DFT results

Within DFT-r2SCAN, CaHf2O5 in Cmcm (-0.75% biaxial strain in the (001) plane) is found to have a calculated smallest direct gap of 5.440 eV.
LaN4Sc3 in Cmmm, #65 (Imma-ordered, unlike-pair fraction 42%) was studied in DFT-PBE, where its energy relative to the Cmmm order equals 0.000 meV/atom.
Within DFT-PBEsol, AlBiO3 in R3m, #160 (under biaxial strain of +0.5% in the (0001) plane) is found to have a strain normal to the (0001) plane of -0.144 %.
O8Ti3V in Cm, #8 (under biaxial strain of -0.5% in the (001) plane) was studied in DFT-PBE, where its largest spin moment on one atom equals 0.887 μB, its energy relative to the unstrained cell equals 0.680 meV/atom and its mean in-plane stress, positive in tension equals -1.503 GPa.
rutile-type O2Ru was studied in GFN1-xTB (tight binding), where its volume equals 10.6 Å³/atom. As measured, it has a volume of 10.46 Å³/atom (diffraction).
Within PBE+D3(BJ), Te2Zr in P-3m1, #164 is found to have a density of states within about 0.2 eV of the Fermi level of 0.337 states/eV per atom and a mean Fermi velocity of 5.361 10⁵ m/s.
Nb4Ru7Ta3 in P4mm, #99 (under biaxial strain of +0.75% in the (001) plane) was studied in DFT-PBE, where its calculated band gap equals 0.00 eV.
Within DFT (LDA), Hf5N6Nb in P-3m1, #164 is found to have a volume of 10.9 Å³/atom.
Within AM05, rock-salt PbSe in Fm-3m is found to have a Poisson's ratio (Hill average) of 0.256, a longitudinal speed of sound in a polycrystal of 3.299 km/s, a transverse speed of sound in a polycrystal of 1.890 km/s and an elastic Debye temperature of 204.1 K. Experimentally, it has a Poisson's ratio of 0.29 (rock salt, ultrasonic sound velocity), a longitudinal speed of sound of 3200 m/s (300 K, ultrasonic pulse-echo), a transverse speed of sound of 1760 m/s (NaCl type) and a Debye temperature of 138 K (200 K, calorimetric).
hexagonal close-packed Ti (under biaxial strain of +1% in the (0001) plane) was studied in PET-MAD-S 1.6 (machine-learned potential), where its volume equals 17.7 Å³/atom. Experiment gives unstrained Ti (P63/mmc) a volume of 17.66 Å³/atom (diffraction).
InGaS2 in P-6m2 was studied in DFT-r2SCAN, where its hole mass (harmonic mean over directions) equals 0.415 m_e.
Within DFT-PBE, Al3Au2Co2In3 in Pm, #6 (under biaxial strain of -2.4% in the (001) plane) is found to have a volume of 17.7 Å³/atom.
AlInN8Sc6 in Pmmm, #47 (under uniaxial strain of -1.5% in the [100] direction) was studied in DFT-PBE, where its longest distance from Al to its first shell of neighbours equals 2.200 Å and its mean transverse strain equals 0.321 %.
rhombohedral S2W (under uniaxial strain of +2% in the [0001] direction) was studied in DFT (LDA), where its hole mass (harmonic mean over directions) equals 0.695 m_e, its energy relative to the unstrained cell equals 0.791 meV/atom and its uniaxial stress, positive in tension equals 0.693 GPa. In the lab, S2W (single layer, P63/mmc) shows a hole mass of 0.4 m_e (monolayer, film, 110 K, ARPES).
A sheet of InSbSeTe2 (+6% biaxial strain in its plane) was studied in PET-MAD-S 1.6+D3(BJ) (machine-learned potential), where its lowest optical phonon at the zone centre (negative if imaginary) equals -45.65 cm⁻¹.
cubic perovskite CsCdF3 in Pm-3m (+1.2% uniaxial strain along [001]) was studied in CHGNet 0.3.0+D3(BJ) (machine-learned potential), where its volume equals 18.6 Å³/atom.
Within PBE+SOC, InSb in P4/mmm, #123 is found to have a density of states within about 0.2 eV of the Fermi level of 0.544 states/eV per atom and a mean Fermi velocity of 10.27 10⁵ m/s.
Within HSE06@PBE, a sheet of IIn is found to have an electron affinity of 2.56 eV.
Within LAK, Hf3Zr2N5 in C2/m (remark: doubtful: it includes the strain energy of another functional's geometry) is found to have a formation energy of -1.82 eV/atom.
Ag5FeO4 in Aea2 was studied in DFT-r2SCAN, where its magnetic moment equals 0.00 μB/atom.
Within DFT-PBEsol, Pb3ZrTi2O9 in Pm (-1% uniaxial strain along [010]) is found to have a lattice constant a of 5.832 Å, a lattice constant b of 3.920 Å, a lattice constant c of 8.959 Å, a density of 7.974 g/cm³, a mean distance to the nearest neighbour of 2.015 Å and a shortest distance from Zr to its first shell of neighbours of 1.959 Å.
RbNaBi2F8 in P2/m was studied in DFT-PBEsol, where its bulk modulus equals 48 GPa.
Si5Sn3 in P-43m, #215 (uniaxial [111] strain of +2.4%, laterally clamped) was studied in GFN1-xTB (tight binding) (remark: without LO-TO splitting), where its highest zone-center phonon equals 420 cm-1.
CoNiGeSi in P21 (+3% biaxial strain in the (010) plane, other dimensions held) was studied in RPBE, where its calculated band gap equals 0.00 eV.